DFT-PBE predicts that Fe2Co2Au3 (I4mm, #107) has a magnetization M of 1.31 μ_B/atom.
MACE-MPA-0+D3(BJ) (machine-learned potential) predicts that a 2D form of Bi2Se2Te (+2% in-plane biaxial strain) (remark: without LO-TO splitting) has an ω_max(Γ) of 193 cm⁻¹.
DFT (LDA) predicts that AsTaO4 (Cmmm, #65) (pressure: 1.5 GPa) has a direction-averaged hole mass mh (harmonic mean) of 1.734 m0.
When ZnTe (F-43m) is measured, the static permittivity is 10.3 (zincblende). DFT-PBE predicts that zinc-blende ZnTe (remark: doubtful) has an ε(0) of 12.0.
DFT (LDA) predicts that sudovikovite (platinum(IV) selenide) has an average DOS within approximately ±0.2 eV of the Fermi level of 0.224 states/eV per atom and a mean Fermi speed of 3.603 10⁵ m/s.
DFT-PBEsol gives ordered SnSe0.5Te0.5 (P4/mmm, #123) a ΔHf of -0.33 eV per atom.
As measured, PVO4 (Cmcm) has a volume of 10.65 Å³/atom (diffraction). DFT-PBE gives orthorhombic PVO4 (Cmcm, #63) (treated as non-magnetic) a cell volume per atom of 10.4 Å³/atom.
DFT-PBEsol gives a 2D form of VOBr (vanadium(III) oxide bromide) (-0.75% in-plane biaxial strain) a calculated energy gap of 0.00 eV.
DFT (r2SCAN) predicts that ordered Hf0.5Ti0.5I4 (P2, #3) has a direction-averaged hole mass mh (harmonic mean) of 0.588 m0.
TPSS predicts that Sn3Ge (P3m1) (remark: doubtful) has a cell volume per atom of 32.8 Å³/atom.
DFT-PBEsol gives ordered MgS0.25Se0.25Te0.5 (P-42m, #111) (biaxially strained by +1% in the (001) plane) a unit-cell parameter a of 6.191 Å, a unit-cell parameter c of 5.978 Å, a ρ of 3.359 g/cm³, an avg. NN distance rNN of 2.578 Å, a minimum first-shell distance around Mg of 2.501 Å and a maximum distance from Mg to its first-shell neighbors of 2.757 Å.
DFT-PBEsol gives LaYMn2O6 (P-3m1, #164) a magnetization M of 0.80 μ_B/atom.
CHGNet 0.3.0+D3(BJ) (machine-learned potential) predicts that Mg2CdZn3Se6 (P3m1, #156) (biaxially strained by -1% in the (11-20) plane) has a strain energy of 0.600 meV per atom and an average of the two in-plane principal stresses (tension taken as positive) of -0.381 GPa.
DFT-PBEsol gives MgCoGeO4 (Imma, #74) (biaxially strained by +1% in the (010) plane) a unit-cell parameter a of 5.929 Å, a lattice parameter b of 5.828 Å, a unit-cell parameter c of 8.418 Å, a ρ of 5.021 g/cm³, an avg. NN distance rNN of 1.934 Å and a minimum first-shell distance around O of 1.866 Å.
r2SCAN+D3(BJ) gives InSbSe3 (R3m, #160) a softest optical mode frequency at q = 0 (negative if unstable) of 43.71 cm⁻¹.
DFT-PBE predicts that Hf2TiTaO8 (P2/m, #10) has a calculated energy gap of 0.00 eV.
DFT (r2SCAN) gives a 2D form of WSSe a direction-averaged hole mass mh (harmonic mean) of 0.405 m0.
DFT (r2SCAN) predicts that HfSi7C8 (Pm, #6) has a conduction-band effective mass of 0.43 m0.
PET-OMat-S (machine-learned potential) gives ZrNb6N7 (R-3m, #166) an elastic modulus C44 of 155.2 GPa, a Poisson's ratio (Voigt–Reuss–Hill average) of 0.345, a polycrystalline longitudinal sound velocity of 6.955 km s⁻¹, an isotropic aggregate VS of 3.382 km s⁻¹ and an elastic Debye temperature θD of 505.5 K.
In experiments on GaAs (F-43m), the highest zone-centre phonon is 269.1 cm⁻¹ (polycrystal, 295 K, micro-Raman). DFT-PBE predicts that zinc-blende gallium monoarsenide (remark: without LO-TO splitting) has an ω_max(Γ) of 252 cm⁻¹.
DFT-PBE gives Co2Ni2GeSi3 (Pm) a ΔHf of -0.44 eV per atom.
DFT-PBEsol predicts that WTiO4 (Pmn21, #31) has an average DOS within approximately ±0.4 eV of the Fermi level of 0.429 states/eV per atom.
GLLB-SC gives ordered In0.5Ga0.5N (P3m1, #156) (uniaxial [0001] strain of -1%) a conduction-band effective mass of 0.10 m0.
DFT-PBE gives Co2NiMn (I4/mmm, #139) a ΔHf of 0.07 eV per atom.